tetragonal Ti-Co-Cu compound Ti6CoCu (I4/mmm) was studied in DFT-PBEsol, where its C33 equals 167.9 GPa, its C44 equals 79.67 GPa, its isotropic Poisson ratio (VRH) equals 0.317, its longitudinal wave velocity of the polycrystalline aggregate equals 6.124 km/s, its speed of sound (shear waves, polycrystal) equals 3.169 km/s and its Debye temperature from elastic wave velocities equals 430.1 K.
Within hybrid DFT (HSE06), GaAl2As3 (P3m1) (+3.6% biaxial strain in the (0001) plane, other dimensions held) is found to have an electron effective mass m* of 0.09 m0.
tetragonal La-Ni-Ga compound La2NiGa10 (I4/mmm) was studied in DFT-PBE, where its highest spin magnetic moment among all atomic sites equals 0.000 μB.
Within hybrid DFT (HSE06), tetragonal Ta-Mo compound Ta2Mo3 (I4/mmm) is found to have a C33 of 443.7 GPa, a C44 of 66.34 GPa, an isotropic Poisson ratio (VRH) of 0.338, a longitudinal wave velocity of the polycrystalline aggregate of 5.338 km/s, a speed of sound (shear waves, polycrystal) of 2.644 km/s and a Debye temperature from elastic wave velocities of 348.4 K.
Within rVV10, monoclinic C18H10Br2N2O4 (P2_1/c) (at 2 GPa) (remark: doubtful: the cell's symmetry or starting geometry may have kept it from a lower structure) is found to have a minimum optical phonon frequency ω_min at the Γ point (imaginary modes negative) of 37.85 cm⁻¹.
Within DFT-PBEsol, Co3Fe (Pmmn) is found to have an enthalpy of formation of 0.0 eV per atom.
Within DFT-PBEsol, rhombohedral scandium tungsten hafnium nitride (Sc3WHf3N8) (R-3m) is found to have an enthalpy of formation of -1.8 eV per atom.
tetragonal Ag2LiSbTe4 (I-42m) was studied in WC, where its volume per atom equals 32 Å^3/atom.
SrRhAg2F8 (I-4m2) (at 8 GPa) was studied in DFT (r2SCAN) (remark: doubtful), where its mean density of states in a window of roughly ±0.4 eV centred on E_F equals 0.380 states/eV per atom.
In9GaPb2 (P4/mmm) was studied in DFT-PBEsol, where its volume per atom equals 26 Å^3/atom.
hexagonal tin magnesium fluoride (SnMg2F6) (P-62m) was studied in GLLB-SC, where its calculated min. direct gap equals 6.787 eV.
Within HISS, monoclinic Mo-Nb compound Mo3Nb7 (C2/m) is found to have a mean density of states in a window of roughly ±0.2 eV centred on E_F of 0.807 states/eV per atom.
tetragonal W-Ru-Ti compound W3Ru4Ti (I4/mmm) (on the lattice of Nb3Ru4Ti) was studied in PET-OMat-S (machine-learned potential), where its C44 equals 99.01 GPa, its isotropic Poisson ratio (VRH) equals 0.357, its longitudinal wave velocity of the polycrystalline aggregate equals 4.773 km/s, its speed of sound (shear waves, polycrystal) equals 2.252 km/s and its Debye temperature from elastic wave velocities equals 300.9 K.
Within HISS, tetragonal Hf-V-Co compound Hf3VCo4 (P4/mmm) (-1% biaxial strain in the (001) plane) is found to have a total magnetic moment per atom of 0.6 μ_B/atom.
NaAgTa2N4 (C2) (C2 order) was studied in DFT (r2SCAN), where its calculated bandgap equals 2.0 eV.
trigonal titanium vanadium carbide (Ti3V3C4) (P3m1) was studied in DFT (r2SCAN), where its calculated bandgap equals 0.0 eV.
tetragonal BaYCrNiO5 (P4mm) was studied in hybrid DFT (HSE06) (remark: doubtful: it includes the strain energy of another functional's geometry), where its enthalpy of formation equals -2.6 eV per atom.
Within mBEEF, SrHfO3 (Cmcm) (+2% uniaxial strain along [100], other dimensions held) is found to have a calculated min. direct gap of 3.926 eV. Experiment gives SrHfO3 (Pnma) a band gap of 6.1 eV (film, spectroscopic ellipsometry).
monoclinic Na2ScSbS4 (P2/m) was studied in DFT-PBEsol, where its enthalpy of formation equals -1.2 eV per atom.
monoclinic Hg4Mg2SeTe5 (Cm) was studied in hybrid DFT (HSE06), where its calculated bandgap equals 0.7 eV.
Ni8Zn (I4/mmm) was studied in MACE-MPA-0 (machine-learned potential), where its minimum optical phonon frequency ω_min at the Γ point (imaginary modes negative) equals 152.9 cm⁻¹.
orthorhombic aluminum tantalum oxide (AlTaO4) (Cmc2_1) was studied in DFT (r2SCAN), where its volume per atom equals 12 Å^3/atom. Experimentally, AlTaO4 (C2/m) has a volume of 11.73 Å³/atom (diffraction).
tetragonal Sr-In-Bi compound Sr2InBi5 (I4/mmm) was studied in PET-OMat-S (machine-learned potential), where its bulk modulus equals 39 GPa.
tetragonal Ca2Cu2ZnO2S2 (I4/mmm) (-1.5% biaxial strain in the (100) plane) was studied in hybrid DFT (HSE06), where its calculated bandgap equals 2.2 eV.
Within rSCAN, rhombohedral potassium indium yttrium iodide (K2InYI6) (R3) is found to have a calculated min. direct gap of 3.043 eV.
Within HLE17, monoclinic rubidium gallium phosphide (RbGaP) (C2/m) is found to have an electron effective mass m* of 0.29 m0.
monoclinic CH7N7O4 (Pc) (-3% biaxial strain in the (001) plane) was studied in r2SCAN+D3(BJ), where its volume per atom equals 9 Å^3/atom. When unstrained CH7N7O4 (Pc) is measured, the volume is 9.59 Å³/atom (293 K, diffraction).
Within DFT (r2SCAN), tetragonal W-Ru-Zn compound WRu2Zn (P4/mmm) is found to have a bulk modulus of 249 GPa.
Within DFT-PBEsol, tetragonal cobalt aluminum sulfide (Co3AlS4) (I-42m) is found to have a volume per atom of 16 Å^3/atom.
trigonal ordered TiTaS0.5Se3.5 (P3m1) was studied in HSE06+D3(BJ) (remark: doubtful: it includes the strain energy of another functional's geometry), where its enthalpy of formation equals -1.1 eV per atom.
tetragonal Cd2OTe (I-42d) was studied in EV93, where its calculated min. direct gap equals 0.240 eV.
rhombohedral yttrium scandium aluminum nitride (Y3Sc3Al2N8) (R3m) was studied in DFT (r2SCAN), where its enthalpy of formation equals -1.8 eV per atom.